First-principles data

Q: What does DD-r²SCANH with spin-orbit coupling give for Tl6SBr4 in P4/mnc, tetragonal?
A: The DD-r²SCANH direct–fundamental gap difference E_g,dir − E_g is 0.00 eV.

Q: What does r2SCAN meta-GGA give for RbCuCl3 (rubidium copper trichloride) in Pnma, orthorhombic?
A: The ρ_calc is 3.33 g cm⁻³, the energy above the lowest-energy combination of other phases is 36 meV per atom and the cohesive energy (E_coh) is 3.06 eV/atom.

Task: estimate the DFT (PBE) result for TiCuAl in Cmcm.
Answer: mean atomic volume 14.7 Å^3/atom

Task: estimate the r2SCAN meta-GGA result for tetragonal spinel magnesium manganese(III) oxide.
Answer: ρ_calc 4.33 g cm⁻³, energy above the lowest-energy combination of other phases -4 meV per atom and cohesive energy (E_coh) 5.15 eV/atom

Task: estimate the rev-vdW-DF2 result for SO3Cl2 in P2_1, monoclinic.
Answer: mean atomic volume 20.4 Å^3/atom

Q: What does r²SCAN+D4 give for BiGeTe3 in R-3, rhombohedral?
A: The mean atomic volume is 34.4 Å^3/atom.

Task: estimate the optB86b-vdW result for HgIBr (mercuric bromoiodide) in Cmc2_1, orthorhombic.
Answer: mean atomic volume 35.8 Å^3/atom

Task: estimate the r²SCAN+rVV10 result for Na4ZnAs2 in R-3m.
Answer: E_form -0.52 eV/atom

Q: What does r²SCAN+rVV10 give for USbTe in P4/nmm, tetragonal?
A: The bulk modulus K is 66 GPa.

Q: What does r2SCAN meta-GGA give for IrOsThSi2 in P4/nmm, tetragonal?
A: The net magnetic moment μ is 0.00 μB per atom.

Task: estimate the DFT (PBE) result for Sm3O4Br in P4/mmm, tetragonal (remark: 4f moments left out).
Answer: net magnetic moment μ 0.00 μB per atom

Task: estimate the HSE06 hybrid DFT result for PdFeRbF6 in F-43m, cubic.
Answer: mean atomic volume 15.6 Å^3/atom

Q: What does G0W0 from r²SCAN, before the exciton give for Sr2BN2I in P-6m2, hexagonal?
A: The computed fundamental gap from G0W0 without electron–hole interaction is 4.31 eV.

Q: What does r²SCAN+U give for CrSbO4 (chromium antimonate) in I4_1md, tetragonal?
A: The largest altermagnetic band splitting is 0.40 eV, the average altermagnetic spin splitting is 0.073 eV and the energy of the lowest non-altermagnetic order relative to the lowest altermagnetic order is 3.1 meV per magnetic atom.

Q: What does r²SCAN+rVV10 give for SrPbF6 (strontium hexafluoroplumbate(IV)) in R-3, rhombohedral?
A: The net magnetic moment μ is 0.00 μB per atom.

Q: What does r2SCAN meta-GGA give for MnCrO4 (manganese(II) chromate) in P2_1/c, monoclinic?
A: The mean atomic volume is 9.3 Å^3/atom.
When MnCrO4 (Cmcm) is measured, the volume is 12.84 Å³/atom (298 K, diffraction).

Task: estimate the r²SCAN+U+rVV10 result for CoB2O3F2 in R3, rhombohedral.
Answer: E_form -2.47 eV/atom

Q: What does PBEsol+DMFT at 600 K give for MnTl2Se4 in I-42d, tetragonal (double counting: following, kelvin: 600)?
A: The proportion of states on the magnetic ions at the poorer edge of the DMFT band gap, defined as 0 if the gap is absent or set by a broad band is 4 %.

Task: estimate the r2SCAN meta-GGA result for Ti2HfThO8 in I-4, tetragonal.
Answer: r2SCAN electronic dielectric constant 5.10

Q: What does r²SCAN+U give for quadruple perovskite Mn4Cu3CaO12?
A: The E_form is -1.73 eV/atom.

Q: What does DFT (PBE) give for AlMnAu2 in Fm-3m, cubic?
A: The E_form is -0.24 eV/atom.

Task: estimate the r²SCAN+rVV10 result for Bi2PbYb2Li5 in I4mm, tetragonal.
Answer: ρ_calc 7.46 g cm⁻³, energy above the lowest-energy combination of other phases 19 meV per atom, cohesive energy (E_coh) 2.75 eV/atom and DOS at the Fermi level 0.84 per eV per atom

Q: What does r²SCAN+rVV10 give for CuNaO in P4/mmm, tetragonal?
A: The net magnetic moment μ is 0.00 μB per atom.

Task: estimate the DFT (PBEsol) result for CuRh2Si in Fm-3m, cubic (compare: mixture).
Answer: PBEsol equilibrium volume 12.34 Å^3/atom and E_f (PBEsol) -0.580 eV/atom